Computed values

Ga4Pd3IrY2 (#115), Zn(Ga) center (site 2 of 3), 1 in 12 | r2SCAN | lattice parameter a 4.160 Å | cell parameter along the c axis 10.47 Å | mean dopant–neighbour distance over the 4 closest atoms 2.532 Å | volume change per atom -0.065 %
InCdCsP2 (#12) | r2SCAN | lattice parameter a 14.04 Å | lattice constant b 4.352 Å | cell parameter along the c axis 10.28 Å
Fe2CaBa3O9 (#164), Ni(Fe) center, 1 in 6 | r2SCAN | lattice parameter a 5.683 Å | cell parameter along the c axis 7.049 Å | mean dopant–neighbour distance over the 6 closest atoms 1.939 Å | volume change per atom 0.183 %
η2-AlCu (C2/m), Hg substituting for Al (next to 3 Al and 8 Cu), 20% Hg | r2SCAN | lattice parameter a 12.29 Å | lattice constant b 4.149 Å | cell parameter along the c axis 6.918 Å | mean dopant–neighbour distance over the 11 closest atoms 2.776 Å | volume change per atom 5.071 %
BaMgAsF (P4/nmm) | r2SCAN | lattice parameter a 4.397 Å | cell parameter along the c axis 9.605 Å [measured: a = 4.386, c = 9.592 Å (LaOAgS-type (1111) tetragonal, 293 K, powder XRD)]
Ag2Ti3 (#139), Zn(Ag) center, 1 in 18 | r2SCAN | lattice parameter a 3.207 Å | cell parameter along the c axis 16.43 Å | mean dopant–neighbour distance over the 14 closest atoms 2.962 Å | volume change per atom -0.304 %
Chevrel phase Mo6CeS8, Nb(Mo) center, 1 in 12 | PBEsol | lattice parameter a 8.943 Å | cell parameter along the c axis 11.40 Å | mean dopant–neighbour distance over the 9 closest atoms 2.608 Å | volume change per atom 0.473 %
sinoite (Si2N2O), Sb(O) center, 25% Sb | HSE06 | lattice parameter a 9.402 Å | lattice constant b 5.516 Å | cell parameter along the c axis 4.832 Å | mean dopant–neighbour distance over the 2 closest atoms 2.463 Å | volume change per atom 5.372 %
In6N2PAs3 (P1) | PBEsol | lattice parameter a 3.972 Å | lattice constant b 7.034 Å | cell parameter along the c axis 10.61 Å
Zn2BaSb2, (100)-oriented slab, about 13 Å thick (on the ordered crystal's own axes) | PBEsol | lattice parameter a 5.045 Å | lattice constant b 10.04 Å | average nearest-neighbor distance 2.843 Å | thickness t measured between outermost atomic centres 10.46 Å
InPt4La2Si3 (#115) | r2SCAN | lattice parameter a 4.339 Å | cell parameter along the c axis 10.26 Å
Cu4Sc2YMg (#166) | PBEsol | lattice parameter a 4.542 Å | cell parameter along the c axis 23.01 Å
Al3Au8 (#167) | r2SCAN | lattice parameter a 7.775 Å | cell parameter along the c axis 42.26 Å [measured: a = 7.71, c = 41.9 Å (hexagonal axes)]
GaAl2ScO6 (#146), Zn(Al) center (site 2 of 2), 1 in 8 | r2SCAN | lattice parameter a 4.998 Å | cell parameter along the c axis 13.49 Å | mean dopant–neighbour distance over the 6 closest atoms 2.087 Å | volume change per atom 1.568 %
Cu2SiSSe2 (#36), In(Si) center, 1 in 6 | r2SCAN | lattice parameter a 11.49 Å | lattice constant b 6.604 Å | cell parameter along the c axis 6.298 Å | mean dopant–neighbour distance over the 4 closest atoms 2.520 Å | volume change per atom 2.198 %
Ga5AlN5As (P3m1), Cd substituting for Ga (site 1 of 5), 1 in 20 | r2SCAN | lattice parameter a 3.298 Å | cell parameter along the c axis 16.53 Å | mean dopant–neighbour distance over the 4 closest atoms 2.195 Å | volume change per atom 1.114 %
ferroelectric NbLiO3 (#161), Er(Nb) center, 1 in 8 | PBEsol | lattice parameter a 5.156 Å | cell parameter along the c axis 13.94 Å | mean dopant–neighbour distance over the 6 closest atoms 2.120 Å | volume change per atom 1.631 %
RhNb (#123), In(Nb) center, 12.5% In | r2SCAN | lattice parameter a 2.875 Å | cell parameter along the c axis 3.812 Å | mean dopant–neighbour distance over the 12 closest atoms 2.847 Å | volume change per atom 0.733 %
AuKC2 (#123), Hg(Au) center, 1 in 8 | r2SCAN | lattice parameter a 4.232 Å | cell parameter along the c axis 5.192 Å | mean dopant–neighbour distance over the 2 closest atoms 1.989 Å | volume change per atom -0.950 %
Ti5HfN6 (#123), S(N) center (site 3 of 4), 1 in 24 | r2SCAN | lattice parameter a 3.061 Å | cell parameter along the c axis 13.00 Å | mean dopant–neighbour distance over the 6 closest atoms 2.345 Å | volume change per atom 2.334 %
CoNi5 (Amm2) | r2SCAN | lattice parameter a 4.030 Å | lattice constant b 2.448 Å | cell parameter along the c axis 12.82 Å
Ba2Ca2SbBiS (I4mm), Se substituting for S, 1 in 5 | r2SCAN | lattice parameter a 5.290 Å | cell parameter along the c axis 18.19 Å | mean dopant–neighbour distance over the 4 closest atoms 2.699 Å | volume change per atom 0.979 %
NiPd2Fe (#10) | PBEsol | lattice parameter a 4.506 Å | lattice constant b 2.661 Å | cell parameter along the c axis 4.618 Å
Cu2ZnSnS4 (Pmn21), Bi substituting for S (site 3 of 3), 1 in 16 | r2SCAN | lattice parameter a 7.734 Å | lattice constant b 6.670 Å | cell parameter along the c axis 6.345 Å | mean dopant–neighbour distance over the 4 closest atoms 2.677 Å | volume change per atom 3.172 %
ZnLaSi (#119) | r2SCAN | lattice parameter a 4.292 Å | cell parameter along the c axis 14.58 Å | ρ_calc 5.747 g cm⁻³ | average nearest-neighbor distance 2.696 Å | min. internuclear distance 2.383 Å
Al2PdCaGe (#42) | r2SCAN | lattice parameter a 5.750 Å | lattice constant b 5.757 Å | cell parameter along the c axis 11.46 Å | ρ_calc 4.782 g cm⁻³ | average nearest-neighbor distance 2.634 Å | Ge–neighbour distance averaged over the 5 closest atoms 2.638 Å
BeCsCl3 (#12) | HSE06 | lattice parameter a 11.63 Å | lattice constant b 9.044 Å | cell parameter along the c axis 5.737 Å | ρ_calc 2.735 g cm⁻³ | average nearest-neighbor distance 2.323 Å | cell angle beta (conventional cell) 92.02 degrees
orthorhombic TiLaO3 | r2SCAN | lattice parameter a 5.603 Å | lattice constant b 7.893 Å | cell parameter along the c axis 5.555 Å [measured: a = 5.644, b = 5.588, c = 7.901 Å (orthorhombic perovskite, GdFeO3-type, 8 K, Pbnm setting, high-resolution neutron powder diffraction, on the paper's own axes)]
Ba2CaF6 (Immm) | r2SCAN | lattice parameter a 4.217 Å | lattice constant b 5.993 Å | cell parameter along the c axis 12.50 Å | ρ_calc 4.508 g cm⁻³ | average nearest-neighbor distance 2.462 Å | min. internuclear distance 2.380 Å
cubic perovskite CdRbF3, Ga(Cd) center, 1 in 7 | r2SCAN | lattice parameter a 4.400 Å | mean dopant–neighbour distance over the 6 closest atoms 1.932 Å | volume change per atom -1.883 %
Rh3Cr (#194) | PBEsol | lattice parameter a 5.326 Å | cell parameter along the c axis 4.212 Å
AlCoMn2 (#216), In(Co) center, 1 in 8 | r2SCAN (remark: doubtful) | lattice parameter a 6.001 Å | mean dopant–neighbour distance over the 8 closest atoms 2.825 Å | volume change per atom 4.795 %